DFT results

IrPZr (F-43m) / HSE12 / calculated lowest direct bandgap 1.843 eV
MgYZn2Ga (I-4m2) / r2SCAN meta-GGA / calculated band gap E_g 0.00 eV
wurtzite boron phosphide, uniaxial strain ∥ [11-20]: +1.6%, transverse dimensions constant / PET-OMat-S (machine-learned potential) / strain energy 3.450 meV per atom / tension-positive uniaxial stress 5.854 GPa
GeRhV (F-43m) / DFT (PBEsol) / average electron effective mass 0.32 m_e
CuPd₃ (Pmm2) / HSE06 hybrid DFT (remark: without LO-TO splitting) / maximum zone-center phonon frequency (no LO-TO splitting) 219 cm-1
MgSiO3 (Ibam), +2.25% shear strain between [001] and [010] / HSE06 hybrid DFT / calculated lowest direct bandgap 6.521 eV / strain energy 1.159 meV per atom / τ 1.181 GPa [measured: unstrained MgSiO3 (enstatite, Pbca): band gap 8.8 eV (300 K, normal-incidence specular reflectance)]
Ni₈Sn (I4/mmm), biaxial ε_∥ = +1.5%, (001) plane / r2SCAN meta-GGA / lattice constant a 7.686 Å / lattice constant c 3.527 Å / crystal density 9.376 g/cm^3 / average nearest-neighbor distance 2.448 Å / shortest Ni nearest-neighbour distance 2.419 Å / longest Ni–X distance (X = first-shell neighbor) 2.673 Å
V6Mo3MnCr2 (Cmmm), +1.2% uniaxial strain along [010] / AM05 / density of states N(E) averaged over approximately E_F ± 0.4 eV 0.795 states/eV per atom
K3Zn2F7 (I4/mmm), +0.8% biaxial strain in the (100) plane / r2SCAN meta-GGA / static dielectric constant ε_0 7.7
Ge₂Nb₂TaTi (P4mm) / r2SCAN meta-GGA / density of states N(E) averaged over approximately E_F ± 0.2 eV 0.476 states/eV per atom
LiRh2NiC (P4/mmm), on the lattice of MgRh2NiC / DFT (PBEsol) (remark: without LO-TO splitting) / maximum zone-center phonon frequency (no LO-TO splitting) 571 cm-1
NbRhNi (I4mm) / DFT (PBEsol) / c-axis resistivity–mean free path product 15.99 10⁻¹⁶ Ω m²
Zr3C2 (P-3m1) / HSE06 hybrid DFT / atomic volume 15.6 A^3/atom
AlGaSb₂ (P3m1), -1% uniaxial deformation along [0001] / DFT (PBEsol) / strain energy 1.089 meV per atom / tension-positive uniaxial stress -1.041 GPa
CsNbOBrCl3 (P1), on the lattice of CsVOBrCl3 / AM05 / calculated lowest direct bandgap 2.013 eV
Fe₃Ni₂ (C2/m) / AM05 / density of states N(E) averaged over approximately E_F ± 0.2 eV 1.133 states/eV per atom / spin polarization near the Fermi level -46.07 % / largest single-site spin moment (m_max) 2.502 Bohr magnetons [measured: Fe0.6Ni0.4 (alloy, Fm-3m): ordered moment 2.44 μB (polycrystal, for Fe, 298 K, disordered, neutron scattering)]
O₂PdRb₂ (Cmc2₁), using the K₂PdO₂ cell parameters / r2SCAN meta-GGA / wavenumber of the lowest-lying optical phonon at the Brillouin zone centre (negative if imaginary) 19.41 cm-1
inverse perovskite OSnSr₃, +0.8% uniaxial deformation along [001] / r2SCAN meta-GGA / atomic volume 27.4 A^3/atom
Hf4ZnN2S (P-6m2) / r2SCAN meta-GGA / atomic volume 14.9 A^3/atom
Al₂MgS₂SeTe (P1) / TASK (remark: doubtful) / m_h* (harmonic average over directions) 1.123 m_e
Al₂AsGa₂N₃ (Cm) / DFT (PBEsol) / density of states N(E) averaged over approximately E_F ± 0.4 eV 0.054 states/eV per atom / Γ-point frequency of the computational cell's topmost phonon branch 606.4 cm-1 / mixing energy relative to Ga₄N₃As and Al₄N₃As in the Cm structure -29.53 meV per atom
Cu₄Li₃NaS₄ (C2/m) / DFT (PBEsol) / bulk modulus B 55 GPa
Pb₆SSeTe₄ (P3m1) / rVV10 / crystal density 7.725 g/cm^3 / average nearest-neighbor distance 3.192 Å / lattice constant a 4.554 Å / lattice constant c 22.32 Å / mean first-shell distance at the Pb site 3.193 Å
Co₂GaLiO₄ (I-42m) / PBEsol+U / largest single-site spin moment (m_max) 2.611 Bohr magnetons
As₃B₇P₂Sb₂ (R3m), biaxial ε_∥ = +2.4%, (11-20) plane / r2SCAN meta-GGA / out-of-plane strain normal to (11-20) -0.588 %
BeCd₂SeTe₃Zn (Amm2) / r2SCAN meta-GGA / formation energy -0.56 eV atom⁻¹
CN₃V₂Zr₂ (Pm) / r2SCAN+rVV10 (remark: doubtful: it includes the strain energy of another functional's geometry) / formation energy -1.39 eV atom⁻¹
CuSe₂Ta (P6₃mc) / HISS (remark: doubtful) / calculated lowest direct bandgap 1.679 eV
SiSn (Imm2), -4.5% uniaxial deformation along [001] / r2SCAN meta-GGA / atomic volume 28.0 A^3/atom
PbS₂Zn (Pmn2₁) / r2SCAN+rVV10 / m_h* (harmonic average over directions) 0.352 m_e
V4PdZn (P4/mmm) / r2SCAN meta-GGA / crystal density 7.627 g/cm^3 / average nearest-neighbor distance 2.574 Å / lattice constant a 2.574 Å / lattice constant c 12.35 Å / mean bond length between the Pd site and its 12 nearest neighbours 2.677 Å
LiIO3 (P63), at 2.5 GPa / AM05 / atomic volume 12.4 A^3/atom [measured: LiIO3 (P63) at ambient pressure: volume 13.44 Å³/atom (diffraction)]